C7H6N6O2 (P-1): calculated and measured properties

Volume: calculated: r2SCAN+rVV10 9.86 Å³/atom | measured: 10.58 Å³/atom (295 K, diffraction)